How well do first-principles methods describe SmCrO3 (Pnma)?

### Static dielectric constant
| source | value | notes |
|---|---|---|
| r2SCAN, with HSE06's ε∞ | 16.5 | calculated |
| r2SCAN+U and HSE06 | 16.3 | calculated |
| experiment | 23.7 | polycrystal, impedance spectroscopy |

### Density
| source | value | notes |
|---|---|---|
| GGA-PBE | 7.24 g/cm³ | calculated |
| r2SCAN+U | 7.34 g/cm³ | calculated |
| r²SCAN | 7.36 g/cm³ | calculated |
| experiment | 7.352 g/cm³ | perovskite, from unit-cell volume |